DFT results

PET-MAD-S 1.6 (machine-learned potential) predicts that SrZnSn$_{2}$ (space group P2$_{1}$/m) has a cell volume per atom of 27.4 Å3/atom. MACE-MPA-0 (machine-learned potential) gives Rb$_{2}$LiAlH$_{6}$ (space group Fm$\bar{3}$m) a cell volume per atom of 13.4 Å3/atom. SOGGA11 gives Y$_{6}$CoBi$_{2}$ (space group P$\bar{6}$2m) a cell volume per atom of 29.0 Å3/atom. Measurements on YbNi4P2 (P42/mnm) find a volume of 12.75 Å³/atom (diffraction). GGA-PBEsol gives YbNi$_{4}$P$_{2}$ (space group P4$_{2}$/mnm) a cell volume per atom of 12.3 Å3/atom. GGA-PBEsol gives MgAu2Al (space group I4/mmm) (remark: doubtful: it relaxed to a cell whose proportions differ from the given one's by over 8%) a cell volume per atom of 16.6 Å3/atom. r²SCAN gives WPtAu (space group P4/nmm) a cell volume per atom of 16.2 Å3/atom. GGA-PBEsol predicts that Bi$_{3}$AsS$_{3}$ (space group P2$_{1}$/m) has a cell volume per atom of 26.4 Å3/atom. HSE gives Nb$_{2}$VCr (space group C2) a cell volume per atom of 15.1 Å3/atom.